First-principles data

With PBE, we obtain for rock-salt CaO in Fm-3m a cell volume per atom of 14.2 Å³/atom. Measurements on CaO (Fm-3m) find a volume of 13.95 Å³/atom (298 K, diffraction).
Calculations on a sheet of 1T-hafnium diselenide in P-3m1, #164 (5 layers thick) with HSE06@PBE yield a calculated E_gap of 1.11 eV. Measurements on bulk HfSe2 (CdI2 type, P-3m1) find a band gap of 1.13 eV (indirect, optical absorption).
With WC, we obtain for the ruthenium dioxide(100) surface in P42/mnm, #136 (film 11.2 angstroms in thickness) (remark: doubtful: it includes the strain energy of another functional's geometry) a specific surface energy of 1.63 J/m².
With PET-MAD-S 1.6 (machine-learned potential), we obtain for ordered GaSb0.5P0.5 in P-4m2, #115 a highest zone-center phonon frequency of the computed cell of 325.6 cm^-1 and a mixing energy relative to GaSb and GaP in the F-43m structure of 78.22 meV per atom.
Calculations on the magnesium metasilicate(11-20) surface in R3c, #161 (film 4.9 angstroms in thickness) with PBE yield a calculated Eg (direct) of 3.209 eV. Measurements on bulk MgSiO3 (enstatite, Pbca) find a band gap of 8.8 eV (300 K, normal-incidence specular reflectance).
With PBEsol+D3, we obtain for In4AlAsP3Sb in P1, #1 a cell volume per atom of 26.3 Å³/atom.
With rSCAN, we obtain for Nb6BiSb in Pm-3, #200 a density of states within about 0.4 eV of the Fermi energy of 0.608 states/eV per atom and a mixing energy relative to Nb3Sb and Nb3Bi in the Pm-3n structure of 2.494 meV per atom.
Calculations on Hg on the Ga site (Hg_{Ga}) in Cu2InGaSe4 in I-4, #82 (1 of 4 replaced) with PBEsol (remark: doubtful: it includes the strain energy of another functional's geometry) yield a substitution energy of 1.08 eV.
Calculations on TaRuCo2 in P4/mmm, #123 with PBEsol yield a lattice constant a of 3.697 Å and a lattice constant c of 3.664 Å.
Calculations on a neutral La-on-Fe antisite (La_{Fe}) in LaFeSi in P4/nmm, #129 (supercell of 24 atoms) with PBE yield a density of states within about 0.4 eV of the Fermi energy of 0.845 states/eV per atom, a spin polarization near EF of -5.34 %, a total magnetization of the cell of 1.762 Bohr magnetons and a largest single-site spin moment (m_max) of 0.735 Bohr magnetons.
With PBEsol, we obtain for a neutral La-site vacancy (V_{La}) in lanthanum oxide in P6/mmm, #191 (biaxially strained by +2% in the (0001) plane, cell of 30 atoms) an average nearest-neighbor outward relaxation at the defect site of 0.206 Å and a maximum change in position of a host atom of 0.400 Å.
Calculations on CdSnSi2O7 in C2, #5 with r2SCAN yield a mh* (harmonic average over directions) of 1.820 mₑ.
With LAK, we obtain for SrPbS2O6 in Pm, #6 (remark: doubtful: it includes the strain energy of another functional's geometry) a formation energy from the elements of -2.02 eV per atom.
Calculations on Mo on the Nb site (Mo_{Nb}) (site 1 of 3) in TaNb2P3 in C2, #5 (12.5% Mo doping) with PBEsol yield a calculated HOMO-LUMO energy gap ΔEHL of 0.000 eV.
Calculations on the t-zirconia(100) surface (film 5.4 angstroms in thickness) with PBE yield a calculated Eg (direct) of 2.658 eV. Experiment gives ZrO2 (tetragonal, P42/nmc) a smallest direct gap of 5.87 eV (film, nanostructure, 5 nm layers in Al2O3 nanolaminate, Al2O3 absorption subtracted, optical transmission and reflection).
Calculations on a sheet of WMo2S2Se4 in Cm (2 layers) with PBE+D3(BJ) yield a calculated E_gap of 1.20 eV.
With rVV10, we obtain for gamma-gallium selenide a cell volume per atom of 25.6 Å³/atom. Experiment gives GaSe (P63/mmc) a volume of 24.24 Å³/atom (diffraction).
Calculations on silver indium telluride in R3m, #160 with PW91 yield a N(EF) of 0.169 states/eV per atom and a mean Fermi speed of 3.877 10⁵ m/s.
With PBEsol, we obtain for Y3In2AlGa2N8 in Cm, #8 a D_calc of 6.675 g/cm^3, a ⟨dNN⟩ of 2.185 Å, a lattice constant a of 21.19 Å, a b-axis length of 3.232 Å, a lattice constant c of 5.666 Å and a ∠(a, c) of the conventional cell of 96.47 deg.
With mBJ, we obtain for InAl3As2Sb2 in Pm a mh* (harmonic average over directions) of 0.259 mₑ.
Calculations on the ordered HgS0.5Te0.5(11-20) surface in P3m1, #156 (film 8.8 angstroms in thickness) with PBEsol yield an EA of 4.46 eV.
With LDA, we obtain for Zn on the Al site (Zn_{Al}) in SbNi2AlO6 in R3, #146 (1 of 4 replaced) a calculated largest Eg near the Fermi energy of 0.580 eV and a calculated HOMO-LUMO energy gap ΔEHL of 0.000 eV.
Calculations on the SnSi2(110) surface in Imma, #74 (7.7 Å layer with hydrogen surface passivation) with rev-vdW-DF2 yield a calculated Eg (direct) of 2.008 eV.
Calculations on the (0001) face of quartz (silica) in P3221, #154 (film 5.5 angstroms in thickness) with PW91 yield an EA of 4.72 eV. In experiments on SiO2 (amorphous), the electron affinity is 0.9 eV (298 K).
With r²SCAN+D3(BJ)-ATM, we obtain for F substituting for O (4-fold site) in HfTiZr2O8 in Fmm2 (1 in 16) a total magnetization of the cell of 1 Bohr magnetons.
With PET-OMat-S (machine-learned potential), we obtain for Ti3MoN2 in Imm2, #44 (remark: without LO-TO splitting) a highest-frequency Γ mode without LO–TO splitting of 633 cm^-1.
Calculations on the wurtzite zinc oxide(10-10) surface in P63mc, #186 (film 11.4 angstroms in thickness) with PBE yield an EA of 4.87 eV. Measurements on it find an electron affinity of 4.6 eV (single crystal, (10-10) face, sputtered and annealed, extrapolated to time zero after annealing, ARUPS).
With HSE06, we obtain for Mn on the Cu site (Mn_{Cu}) in cuprite (cuprous oxide) (1 of 16 replaced) a calculated largest Eg near the Fermi energy of 1.035 eV, a calculated HOMO-LUMO energy gap ΔEHL of 0.497 eV, a total magnetization of the cell of 4.003 Bohr magnetons and a largest single-site spin moment (m_max) of 4.051 Bohr magnetons. Experiment gives undoped Cu2O (cuprite, Pn-3m) a band gap of 2.06 eV.
Calculations on As on the Se site (As_{Se}) (site 4 of 4) in In3SbS2Se4 in Cm, #8 (25% As doping) with PBE+D3(BJ) (remark: doubtful) yield a total magnetization of the cell of 0.240 Bohr magnetons and a largest single-site spin moment (m_max) of 0.042 Bohr magnetons.
Calculations on Bi substituting for Te (3-fold site) in a sheet of GeSb2Se2Te2 (1 in 8) with HSE06 (remark: doubtful) yield a total magnetization of the cell of 1 Bohr magnetons.
With PBEsol, we obtain for a neutral Fe-on-Pd antisite in Fe4CoPdNi2 in Amm2 (32-atom cell) an average nearest-neighbor outward relaxation at the defect site of -0.041 Å and a maximum change in position of a host atom of 0.104 Å.
With r2SCAN, we obtain for TiPtSi2 in Pmc21, #26 a cell volume per atom of 14.7 Å³/atom.